{"compound": "BaZn(BO3)F", "space_group": "P-6", "method": "DFT (r2SCAN)", "shear modulus [GPa]": 32, "E [GPa]": 86}
{"compound": "MnNi6Ge4Si2", "space_group": "P6/mmm", "method": "DFT (r2SCAN)", "density ρ [g/cm³]": 7.66, "E_hull (compound itself excluded from the hull) [meV atom⁻¹]": 77, "cohesive energy of the solid [eV/atom]": 4.60, "total density of states (TDOS) at EF [per eV per atom]": 0.28}
{"compound": "RbFeTcO5", "space_group": "C2/m", "method": "r2SCAN+U", "density ρ [g/cm³]": 4.60, "E_hull (compound itself excluded from the hull) [meV atom⁻¹]": 158}
{"compound": "chromium(II,III) fluoride", "space_group": "P-1", "method": "DFT (r2SCAN)", "net magnetic moment μ [μB per atom]": 1.00}
{"compound": "CeIrGa", "space_group": "P4/nmm", "method": "DFT (r2SCAN)", "density ρ [g/cm³]": 10.36, "E_hull (compound itself excluded from the hull) [meV atom⁻¹]": 124, "cohesive energy of the solid [eV/atom]": 5.42, "total density of states (TDOS) at EF [per eV per atom]": 1.03}
{"compound": "CsNiVF6", "space_group": "Imma", "method": "r2SCAN+U", "maximum local magnetic moment [μ_B]": 1.75, "spontaneous magnetization [T]": 0.00, "energy of the lowest non-ferromagnetic order relative to the ferromagnetic state [meV per magnetic atom]": -8}
{"compound": "ZnReF6", "space_group": "R-3", "method": "DFT (r2SCAN)", "density ρ [g/cm³]": 5.85, "E_hull (compound itself excluded from the hull) [meV atom⁻¹]": -31, "cohesive energy of the solid [eV/atom]": 4.21}
{"compound": "inverse spinel iron orthotitanate", "space_group": "Imma", "experimental value": "Fe2TiO4 (alloy, Fd-3m): formation enthalpy -1491 kJ/mol, or -2.207 eV/atom (298.15 K, assessed from experimental phase-equilibrium data)", "method": "r2SCAN+rVV10", "formation energy [eV/atom]": -2.19}
{"compound": "thorium nitride fluoride", "space_group": "R-3m", "method": "the Bethe-Salpeter equation (on r2SCAN's bands)", "Eb^BSE (lowest singlet exciton) [eV]": 0.521, "energy of the lowest singlet exciton relative to the lowest triplet [meV]": 49.5}
{"compound": "Na3CrS4", "space_group": "I-43m", "system": "bands: r2scan", "method": "DFT (r2SCAN)", "frontier d-band width W [eV]": 1.10, "magnitude of the largest tight-binding hopping matrix element of the frontier d bands [eV]": 0.070, "variation in orbital energy among the frontier d orbitals [eV]": 0.00}
{"compound": "Mn3GaV2O8", "space_group": "P1", "method": "DFT (r2SCAN)", "net magnetic moment μ [μB per atom]": 0.29}
{"compound": "K4BeN2", "space_group": "R-3m", "method": "hybrid DFT (HSE06)", "net magnetic moment μ [μB per atom]": 0.00}
{"compound": "Ba2LaAl3", "space_group": "P6_3/mmc", "method": "DFT (PBE)", "formation energy [eV/atom]": -0.14}
{"compound": "BaBeSiO4", "space_group": "P63", "method": "hybrid DFT (HSE06)", "theoretical bandgap energy [eV]": 6.50}
{"compound": "ScAuSb", "space_group": "P63/mmc", "method": "DFT (r2SCAN)", "theoretical bandgap energy [eV]": 0.00}
{"compound": "Cs4NiAu3O", "space_group": "Cm", "method": "DFT (PBE)", "density ρ [g/cm³]": 5.74, "E_hull (compound itself excluded from the hull) [meV atom⁻¹]": 129, "cohesive energy of the solid [eV/atom]": 2.61, "total density of states (TDOS) at EF [per eV per atom]": 0.33}
{"compound": "Ba4Cu3WO12", "space_group": "R-3m", "system": "pH: 7", "method": "a Pourbaix diagram (r2SCAN, with tabulated energies of ions and oxides)", "Pourbaix decomposition energy at pH 7 and 1.23 V [eV/atom]": 0.26, "atomic fraction lost to dissolution or gas evolution at pH 7 and 1.23 V (excluding O and H) [%]": 62, "Pilling–Bedworth ratio for the O-containing solids formed at pH 7 and 1.23 V": 0.2}
{"compound": "Sr2FeSnO6", "space_group": "I4/m", "method": "r2SCAN+U", "maximum local magnetic moment [μ_B]": 3.41, "spontaneous magnetization [T]": 0.38, "absolute DOS spin polarization at EF [%]": 100, "energy of the lowest non-ferromagnetic order relative to the ferromagnetic state [meV per magnetic atom]": 15}
{"compound": "ZnIrF7", "space_group": "Imma", "method": "DFT (r2SCAN)", "formation energy [eV/atom]": -1.96}
{"compound": "FrRbI2", "space_group": "R-3m", "method": "r2SCAN+rVV10", "formation energy [eV/atom]": -1.70}
{"compound": "Na2Tl4SCl4", "space_group": "P4/mnc", "method": "r2SCAN+rVV10", "cell volume per atom [Å^3/atom]": 26.8}
{"compound": "Li2RuH8", "space_group": "Cm", "method": "r2SCAN+rVV10", "cell volume per atom [Å^3/atom]": 8.0}
{"compound": "CsKPb2F6", "space_group": "Fm-3m", "method": "DFT (r2SCAN)", "density ρ [g/cm³]": 5.23, "E_hull (compound itself excluded from the hull) [meV atom⁻¹]": 66, "cohesive energy of the solid [eV/atom]": 3.89}
{"compound": "selenium monosulfide", "space_group": "C2", "method": "DFT (r2SCAN)", "net magnetic moment μ [μB per atom]": 0.00}
{"compound": "SrLa3Fe4O12", "space_group": "P2_1/m", "method": "r2SCAN+U", "density ρ [g/cm³]": 6.36, "E_hull (compound itself excluded from the hull) [meV atom⁻¹]": 7, "total density of states (TDOS) at EF [per eV per atom]": 0.03}
{"compound": "KCaAu2P2", "space_group": "P-3m1", "method": "DFT (r2SCAN)", "formation energy [eV/atom]": -0.77}
{"compound": "La2RuI2", "space_group": "P-3m1", "method": "r2SCAN+rVV10", "cell volume per atom [Å^3/atom]": 34.5}
{"compound": "Cs2TlCeI6", "space_group": "Fm-3m", "method": "r2SCAN+U", "remark": "the magnetic order is undecided", "maximum local magnetic moment [μ_B]": 1.03, "spontaneous magnetization [T]": 0.02, "energy of the lowest non-ferromagnetic order relative to the ferromagnetic state [meV per magnetic atom]": 0.0}
{"compound": "thiospinel CoRh2S4", "space_group": "Fd-3m", "method": "DFT (r2SCAN)", "density ρ [g/cm³]": 5.51, "cohesive energy of the solid [eV/atom]": 4.53}
{"compound": "Cs2PdBr5", "space_group": "P4/mmm", "method": "r2SCAN+rVV10", "cell volume per atom [Å^3/atom]": 36.2}
{"compound": "LuPtGa", "space_group": "P-62m", "method": "DFT (r2SCAN)", "shear modulus [GPa]": 42, "E [GPa]": 113}
{"compound": "CdZn2F6", "space_group": "R-3", "method": "r2SCAN+rVV10", "density ρ [g/cm³]": 5.30, "E_hull (compound itself excluded from the hull) [meV atom⁻¹]": 125, "cohesive energy of the solid [eV/atom]": 3.58}